DFT results

Compound; Space group; System; Functional; Remark; Result; measured
Co6 Mn1 Sn3 Zr2; Immm; -; DFT-r2SCAN; -; magnetic moment per atom 0.75 μB per atom; -
Ba1 Mg1 Se2; P6₃/mmc; -; DFT-HSE06; -; calculated bandgap energy 2.58 eV; -
Hf1 O2; Pmn2₁; sheared by +3.38% between the [100] and [010] axes; evGW0@PBEsol; -; calculated minimum direct band gap 6.105 eV; unstrained Hf1 O2 (monoclinic, P21/c): smallest direct gap = 5.61 eV (powder, 300 K, diffuse reflectance)
Au1 Mg2 Pt1 Sb2; P4̄m2; -; DFT-HSE06; -; DOS near EF (about ±0.4 eV) 0.264 states/eV per atom; -
Ni2CuGa3; P-3m1; -; SCAN; doubtful: it includes the strain energy of another functional's geometry; E_form -0.26 eV per atom; -
Cu2 Ge1 Te4 Zn1; I4̄2m; uniaxial strain ε = -1.5% along [110]; DFT-PBEsol; -; "energy relative to the unstrained structure 1.250 meV atom⁻¹; uniaxial stress (tension positive) -0.976 GPa"; -
As2 Au1 Li1; C2/m; -; r2SCAN+rVV10; doubtful: it includes the strain energy of another functional's geometry; E_form -0.31 eV per atom; -
Fe9Ge; C2/m; -; PBEsol+DMFT; -; "largest long-lived d-shell local moment in the paramagnetic state 2.248 μ_B; largest instantaneous d-shell magnetic moment 2.567 μ_B"; -
Pt1 Te1; R3̄m; -1.6% isotropic strain within the (0001) plane; optB88-vdW; without LO-TO splitting; maximum zone-center phonon frequency (no LO-TO splitting) 167 cm-1; Pt1 Te1 (R-3m): highest zone-centre phonon = 185.1 cm⁻¹ (film, Raman)
Hf2CS MAX phase; P63/mmc; -; DFT-HSE06; doubtful: it includes the strain energy of another functional's geometry; E_form -1.47 eV per atom; -
N2 Sn1 Y1; R3̄m; -; PET-OMat-S (machine-learned potential); -; "elastic stiffness constant C44 46.56 GPa; isotropic Poisson ratio (VRH) 0.305; polycrystalline longitudinal sound velocity 5.758 km s⁻¹; speed of sound (shear waves, polycrystal) 3.048 km s⁻¹; Debye temperature (elastic) 411.2 K"; -
NbW3; Immm; -; DFT (LDA); -; "DOS near EF (about ±0.2 eV) 0.402 states/eV per atom; ⟨vF⟩ 7.731 10⁵ m/s"; -
KRbO; P4/nmm; -; DFT-HSE06; -; lowest zone-center optical phonon frequency (negative if imaginary) -51.07 cm-1; -
Mg2Zn2SO3; Cm; -; DFT-r2SCAN; -; calculated bandgap energy 1.45 eV; -
W2Ni4Al3Ge3; I4/mmm; -; DFT-PBEsol; without LO-TO splitting; maximum zone-center phonon frequency (no LO-TO splitting) 320 cm-1; -
Mo1 N2 Ti2 V1; Imm2; -; PET-OMAD-S (machine-learned potential); -; atomic volume 11.6 Å3/atom; -
Cu2 Mg1 Se1 Sn1 Te3; Cm; -; PET-MAD-S 1.6+D3(BJ) (machine-learned potential); -; "Hill shear modulus 18.29 GPa; Hill Young's modulus EH 48.97 GPa; isotropic Poisson ratio (VRH) 0.339; polycrystalline longitudinal sound velocity 3.711 km s⁻¹; speed of sound (shear waves, polycrystal) 1.832 km s⁻¹; Debye temperature (elastic) 201.9 K"; -
Ag1 Ge1 Hg1 Na1 S1 Se3; P1; -; DFT-PBEsol; -; atomic volume 25.8 Å3/atom; -
F6 Rb2 Ti1; Fm3̄m; -; DFT-r2SCAN; -; "strong-absorption onset (α = 10 μm⁻¹) 5.835 eV; reflectance (589 nm) 4.644 %; refractive index at 589 nm 1.549; extinction coefficient k at 589 nm 0.000; refractive index at 193 nm 1.266"; -
Al1 As1 Bi4 In4; R3m; -; r2SCANh+SOC; doubtful: the gap is so narrow that the bands may be crossed or inverted; calculated minimum direct band gap 0.207 eV; -
CrB-type NbB; Cmcm; -; MS-B86bl; -; atomic volume 11.4 Å3/atom; volume = 11.39 Å³/atom (diffraction)
Ga4 N1 P3; Pm3̄m; -; DFT-r2SCAN; -; "volumetric mass density 5.300 g cm⁻³; average nearest-neighbor distance ⟨dNN⟩ 2.472 Å; lattice constant a 4.944 Å; mean separation ⟨d⟩ between nitrogen and its 6 closest neighbors 2.472 Å; mean separation ⟨d⟩ between phosphorus and its 6 closest neighbors 2.472 Å"; -
Hf2Mn3Ga; R-3m; -; DFT-HSE06; -; "elastic stiffness constant C33 251.0 GPa; elastic stiffness constant C44 75.13 GPa; isotropic Poisson ratio (VRH) 0.314; polycrystalline longitudinal sound velocity 4.974 km s⁻¹; speed of sound (shear waves, polycrystal) 2.592 km s⁻¹; Debye temperature (elastic) 354.5 K"; -
ordered Sn₀.₂₅Si₀.₇₅; Imm2; -; GFN1-xTB (tight binding); without LO-TO splitting; maximum zone-center phonon frequency (no LO-TO splitting) 459 cm-1; -
Pd1 Pt1 Ru1 Ti1; Pmmm; -; DFT-r2SCAN; -; "dimensionless electron–phonon coupling λel-ph 0.428; mean free path of electrons at room temperature 5.014 nm"; -
Mo2IrAl9; P312; -; DFT-PBEsol; -; atomic volume 14.9 Å3/atom; -
Ge3 Hf1 N8 Si2; C2/m; -; SevenNet-l3i5 (machine-learned potential); -; "Hill shear modulus 135.1 GPa; Hill Young's modulus EH 334.8 GPa; largest normal-mode wavenumber at the simulation cell's Brillouin-zone center 830.9 cm-1; formation energy referenced to the R3̄m phases of Si₃Ge₃N₈ and Hf₃Ge₃N₈ 92.54 meV atom⁻¹; isotropic Poisson ratio (VRH) 0.239; polycrystalline longitudinal sound velocity 7.746 km s⁻¹"; -
Ge2MnSe4; R-3m; -; r2SCAN+rVV10; -; E_form -0.43 eV per atom; -
CrMn2Ru; Fm-3m; -; WC; doubtful; "DOS near EF (about ±0.2 eV) 0.603 states/eV per atom; ⟨vF⟩ 2.121 10⁵ m/s; near-EF spin polarization 75.13 %; largest local magnetic moment (spin contribution) 3.220 μ_B"; -
Ti1 V4 W1; F4̄3m; -2% isotropic strain within the (001) plane; PBEsol+DMFT; -; "largest long-lived d-shell local moment in the paramagnetic state 0.198 μ_B; largest instantaneous d-shell magnetic moment 1.861 μ_B; effective mass enhancement 1.183"; -
Br2 Cl1 Cs3; Cmcm; -; DD-r2SCANH; -; calculated bandgap energy 7.50 eV; -
CaNiSn3; I4mm; -; HISS+SOC; -; atomic volume 23.4 Å3/atom; -